Simulation summary

## rock-salt CsH (Fm-3m, cubic)
AM05 results
bulk modulus B0: 9 GPa
lab value: bulk modulus = 8 GPa (NaCl structure)

## chalcopyrite CdSiAs2 (I-42d)
PBE+D3 results
high-frequency dielectric constant ε∞: 13.4
lab value: electronic permittivity = 11.6 (in the basal plane)

## mcconnellite (CrCuO2)
HSEsol results
computed E_gap: 3.3 eV
lab value: band gap = 3.2 eV

## CuBa2TeO6 (C2/m, monoclinic)
revPBE+D3 results
remark: without LO-TO splitting
top zone-centre optical mode: 647 cm⁻¹

## L21 MnRh2Ge
vdW-DF-cx results
ΔEf: -0.4 eV atom⁻¹

## tetragonal KO2
RPBE results
atomic volume: 20 Å3/atom
lab value: volume = 18.16 Å³/atom (diffraction)

## chalcopyrite SnZnP2 (I-42d, tetragonal)
r2SCAN+D4 results
remark: the highest polar mode's
TO phonon frequency at Γ: 361 cm⁻¹

## ScSI (Pmmn), on the r2SCAN+rVV10 structure
G0W0 from r2SCAN results
computed E_gap: 3.4 eV

## tetragonal spinel NbZnLiO4
HSEsol results
high-frequency dielectric constant ε∞: 3.95

## rutile MnF2 (P42/mnm, tetragonal)
revTPSS results
remark: without LO-TO splitting
top zone-centre optical mode: 451 cm⁻¹
lab value: highest zone-centre phonon = 480.5 cm⁻¹ (rutile, antiferromagnetic, 5 K, Raman scattering)

## corundum-type V2O3 (R-3c, rhombohedral)
vdW-DF3-opt2 results
C33: 412 GPa
C44: 158 GPa
C66: 100 GPa
lab value: C33 = 332 GPa (trigonal, single crystal, 293 K, ultrasonic), C44 = 80 GPa (trigonal, single crystal, 293 K, ultrasonic)

## D022 Al3Ti (I4/mmm, tetragonal)
OFR2 results
atomic volume: 16 Å3/atom

## BiMn2O5 (Pbam)
r2SCAN+U, Reuss's bound at 300 K results
bulk modulus B0: 128 GPa
lab value: bulk modulus = 138 GPa (synchrotron powder XRD in diamond anvil cell)

## IrGe (Pnma, orthorhombic)
r2SCAN results
atomic volume: 16 Å3/atom
lab value: volume = 15.37 Å³/atom (diffraction)

## rock-salt NaI
revTPSS results
atomic volume: 34 Å3/atom
lab value: volume = 33.90 Å³/atom (diffraction)

## AlZrNi2 (Fm-3m, cubic)
HSE06+D3 results
m_spin(Ni): 0.38 Bohr magnetons